{"formula": "Ru4IrCu3Al6", "sg": "Amm2", "case": "+1.5% biaxial strain in the (001) plane, other dimensions held", "xc": "vdW-DF", "electronic DOS in a window of about ±0.4 eV centered on the Fermi energy [states/eV per atom]": 0.503}
{"formula": "HfFe6Ge6", "sg": "#191", "xc": "TPSS", "electronic DOS in a window of about ±0.4 eV centered on the Fermi energy [states/eV per atom]": 0.741, "electron spin polarization in an energy window around EF [%]": -15.97, "max. atomic spin moment ms [μB]": 2.031, "lab value": "ordered moment = 1.9 μB (for Fe, at a low temperature, by neutron diffraction, on a powder)"}
{"formula": "HfWN2", "sg": "P-6", "case": "+2.25% biaxial strain in the (0001) plane, other dimensions held", "xc": "PBE", "electronic DOS in a window of about ±0.4 eV centered on the Fermi energy [states/eV per atom]": 0.175, "elastic strain energy [meV/atom]": 23.61, "mean in-plane stress σ∥ (positive = tensile) [GPa]": 13.95}
{"formula": "ZrW2MoS8", "sg": "P-6m2", "xc": "PBE+D3(BJ)", "remark": "doubtful", "electronic DOS in a window of about ±0.4 eV centered on the Fermi energy [states/eV per atom]": 0.126}